{"compound": "trigonal Mg3Sb2", "space_group": "P-3m1", "system": "uniaxially strained by -0.5% along [11-20]", "method": "PBEsol", "lowest optical phonon at the zone centre (negative if imaginary) [cm⁻¹]": 75.21}
{"compound": "cubic Rb2S", "system": "at a pressure of 6 GPa", "method": "LDA", "static dielectric constant": 5.1}
{"compound": "TiPdGe", "space_group": "F-43m", "system": "at 20 GPa", "method": "GW (G₀W₀@PBE)", "computed band gap [eV]": 0.95}
{"compound": "Ruddlesden-Popper Ba2SnO4", "space_group": "I4/mmm", "system": "at a pressure of 3 GPa", "method": "rigid-ion Morse (force field)", "volume [Å³ per atom]": 15.9, "measured": "Ba2SnO4 (I4/mmm) at ambient pressure: volume 16.17 Å³/atom (diffraction)"}
{"compound": "Cu4I3Cl", "space_group": "P-43m", "method": "PBE", "hole mass (harmonic mean over directions) [m_e]": 0.493, "energy of mixing from CuI and CuCl in the F-43m structure [meV/atom]": 19.07}
{"compound": "tetragonal LiBSnO4", "space_group": "I-4", "method": "HSE06@PBE", "computed band gap [eV]": 4.57}
{"compound": "zinc blende AlAs", "space_group": "F-43m", "system": "uniaxially strained by -0.5% along [001]", "method": "PBEsol", "volume [Å³ per atom]": 22.9, "measured": "unstrained AlAs (F-43m): volume 22.67 Å³/atom (diffraction)"}
{"compound": "trigonal TiSiC2", "space_group": "P3m1", "method": "LDA", "formation energy [eV per atom]": -0.09}
{"compound": "TiNbCN", "space_group": "P4/mmm", "method": "r2SCAN", "elastic Debye temperature [K]": 828.1}
{"compound": "w-BN", "space_group": "P6_3mc", "method": "PBEsol on HSE06 bands+SOC", "hole mobility at 300 K (in the basal plane) [cm²/(V s)]": 552.8, "hole mobility at 300 K (along c) [cm²/(V s)]": 361.2, "hole mobility at 300 K (in the strained plane, on average) [cm²/(V s)]": 457.0, "hole mobility at 300 K (normal to the strained plane) [cm²/(V s)]": 552.8, "measured": "BN (cubic, F-43m): hole mobility 500 cm²/(V s) (5e+18 carriers per cm³, Hall mobility, p-type), hole mobility 500 cm²/(V s) (300 K, p-type, acceptor concentration 5e18 cm-3), hole mobility 500 cm²/(V s) (300 K)"}
{"compound": "trigonal AgCuRu", "space_group": "P3m1", "method": "PET-OMat-S (machine-learned potential)", "volume [Å³ per atom]": 14.5}
{"compound": "zinc blende Si0.5Ge0.5", "system": "(001)-plane biaxial strain: -1%", "method": "r2SCAN", "volume [Å³ per atom]": 21.0}
{"compound": "SrMg2Sb2", "space_group": "P-3m1", "method": "r2SCAN", "remark": "doubtful: it includes the strain energy of another functional's geometry", "formation energy [eV per atom]": -0.93}
{"compound": "ZnAl2O4 spinel", "space_group": "Fd-3m", "system": "+1.6% uniaxial strain along [001]", "method": "rigid-ion Morse (force field)", "volume [Å³ per atom]": 9.4, "measured": "unstrained ZnAl2O4 (Fd-3m): volume 9.46 Å³/atom (diffraction)"}
{"compound": "trigonal ordered In0.5Ga0.5N", "space_group": "P3m1", "system": "(0001)-plane biaxial strain: -2%", "method": "PBEsol", "strain normal to the (0001) plane [%]": 1.204}
{"compound": "Co2P", "space_group": "Fm-3m", "system": "on the lattice of Ir2P", "method": "r2SCAN", "remark": "doubtful", "density of states within about 0.2 eV of the Fermi level [states/eV per atom]": 0.679}
{"compound": "tetragonal ZrGeSb", "space_group": "P4/nmm", "method": "PBEsol", "density [g/cm³]": 7.687, "mean distance to the nearest neighbour [Å]": 2.826, "lattice constant a [Å]": 3.788, "lattice constant c [Å]": 8.597, "mean distance from the Zr site to its 9 nearest neighbours [Å]": 2.922}
{"compound": "chalcopyrite LiGaTe2", "space_group": "I-42d", "method": "PBEsol", "shear modulus (Hill average) [GPa]": 12.41, "Young's modulus (Hill average) [GPa]": 32.64, "elastic constant C11 [GPa]": 40.72, "elastic constant C12 [GPa]": 20.12, "elastic constant C13 [GPa]": 25.90}
{"compound": "cubic double perovskite Ba2MgWO6", "method": "BLYP", "computed band gap [eV]": 2.71}
{"compound": "tetragonal RhPtTi2", "space_group": "P4/mmm", "method": "PBE", "remark": "doubtful: it includes the strain energy of another functional's geometry", "formation energy [eV per atom]": -0.76}
{"compound": "delafossite CuAlO2", "space_group": "R-3m", "system": "at 8 GPa", "method": "LDA", "computed band gap [eV]": 2.27}
{"compound": "6H-SiC", "system": "uniaxially strained by +3% along [0001], zero transverse strain", "method": "PBE", "computed smallest direct gap [eV]": 3.143, "measured": "unstrained SiC (cubic, F-43m): smallest direct gap 6.0 eV (300 K)"}
{"compound": "CuAu-type In0.5Ga0.5P", "system": "(001)-plane biaxial strain: -2%", "method": "PBEsol", "elastic constant C13 [GPa]": 61.11, "elastic constant C33 [GPa]": 128.7, "elastic constant C44 [GPa]": 51.47, "energy relative to the unstrained cell [meV/atom]": 6.524, "mean in-plane stress, positive in tension [GPa]": -2.340, "Poisson's ratio (Hill average)": 0.289}
{"compound": "cubic LiGa2Ge", "space_group": "Fm-3m", "method": "PBEsol", "remark": "without LO-TO splitting", "highest zone-center phonon frequency [cm⁻¹]": 246}
{"compound": "antifluorite Na2Te", "method": "WC", "hole mass (harmonic mean over directions) [m_e]": 0.642}
{"compound": "monoclinic Na2In2Se3S", "space_group": "Cm", "method": "PBEsol", "remark": "doubtful", "mean electronic relative permittivity": 7.190, "long-wavelength refractive index (mean over directions)": 2.681}
{"compound": "rhombohedral Y2ScAlN4", "space_group": "R-3m", "method": "PBEsol", "bulk modulus [GPa]": 192}
{"compound": "kotulskite (PdTe)", "space_group": "P63/mmc", "system": "-2.4% uniaxial strain along [0001]", "method": "PBE+SOC", "density of states within about 0.2 eV of the Fermi level [states/eV per atom]": 0.507, "mean Fermi velocity [10⁵ m/s]": 5.646}
{"compound": "rock salt InN", "space_group": "Fm-3m", "method": "PET-OMat-S (machine-learned potential)", "shear modulus (Hill average) [GPa]": 90.39, "Young's modulus (Hill average) [GPa]": 225.9, "elastic constant C11 [GPa]": 232.4, "elastic constant C12 [GPa]": 109.2, "elastic constant C44 [GPa]": 116.9, "Poisson's ratio (Hill average)": 0.249}
{"compound": "tetragonal TaHfWC3", "space_group": "I4mm", "method": "r2SCAN", "formation energy [eV per atom]": -0.56}
{"compound": "tetragonal NbRu2", "space_group": "I4/mmm", "method": "PET-MAD-S 1.6 (machine-learned potential)", "elastic constant C44 [GPa]": 40.70, "Poisson's ratio (Hill average)": 0.405, "longitudinal speed of sound in a polycrystal [km/s]": 5.237, "transverse speed of sound in a polycrystal [km/s]": 2.092, "elastic Debye temperature [K]": 285.5}
{"compound": "rock salt CaSe", "space_group": "Fm-3m", "method": "PBEsol", "computed smallest direct gap [eV]": 2.841, "measured": "smallest direct gap 4.9 eV"}